Simulation summary

* RhSmSn in P-62m: r2SCAN meta-GGA compression modulus 112 GPa
* CrFeO6Te in P-421m, temperature: 300: r2SCAN meta-GGA fractional four-phonon contribution to the inverse lifetime of heat-carrying phonons at 300 K from Boltzmann transport theory at the r2SCAN level 2.7 %, phonon mean-free-path at a normalised accumulated thermal conductivity of 0.5 at 300 K (Peierls–Boltzmann equation, r²SCAN) 96.9 nm
* InS in P63/mmc: Boltzmann equation in r²SCAN+rVV10 r2SCAN BTE coherent share of κ_lat at 300 K 0.00 %, ratio of maximum to minimum directional lattice thermal conductivity at 300 K from the Boltzmann transport equation with the r2SCAN functional 7.17, 300 K lattice thermal conductivity (LTC) in the lowest-κ direction from r2SCAN Boltzmann transport calculations 2.20 W m-1 K-1, mean relative phonon linewidth at 300 K (BTE, r2SCAN) 0.70 %, average κL at 300 K (BTE, r2SCAN) 11.23 W m-1 K-1
* HfO4Sn in Cmmm: Boltzmann equation in the hybrid HSE06 fractional contribution of the wave-like channel to κph at T = 300 K (BTE, HSE06 force constants) 1.08 %, HSE06 Boltzmann-transport lattice thermal conductivity anisotropy (highest/lowest direction) at 300 K 1.87, smallest eigenvalue of κ_lat (HSE06, phonon BTE, T = 300 K) 25.51 W m-1 K-1, avg. phonon linewidth/frequency (300 K, BTE, HSE06) 1.03 %, average lattice thermal conductivity at 300 K (HSE06) 33.8 W m-1 K-1
* NbRh7 in Fm-3m: anisotropic Eliashberg theory in PBEsol superconducting critical temperature Tc (anisotropic Migdal–Eliashberg) 0.5 K
* AlKO4Ti in P31c: r²SCAN with the gap of HSE06, with independent particles largest principal value of the long-wavelength refractive index n∞ 1.67, oscillator energy in the single-oscillator model of refractive index dispersion 10.1 eV
* AgGaS4Sn in I-4: r²SCAN+rVV10 crystal density 4.34 g/cm^3, ΔE vs. competing phases 54 meV atom⁻¹, E_coh 3.66 eV/atom
* spinel Al2Se4Zn: r2SCAN meta-GGA calculated band gap 2.13 eV [measured: Al2Se4Zn (I-4): band gap = 3.52 eV (13 K, optical energy gap)]
* Fe3Ge2 in R-3m, (01-12) facet: r2SCAN meta-GGA surface energy γ 1.45 J m-2
* BeMgSe2 in I-42d: r2SCAN meta-GGA crystal density 3.73 g/cm^3, ΔE vs. competing phases 43 meV atom⁻¹, E_coh 3.81 eV/atom
* Mo2O6W in P42/mnm: PBEsol+U, on the structure from r²SCAN+U high-frequency dielectric constant ε∞ 6.76
* GaRhSr2 in R3m: r2SCAN meta-GGA average interband ε2 from 800 to 2500 nm 21.8, spectrally averaged (700–1350 nm) volume-normalised absorption of a small nanosphere in water 11.7 μm² per μm³, spectrally averaged (400–700 nm) volume-normalised absorption of a small nanosphere in water 30.3 μm² per μm³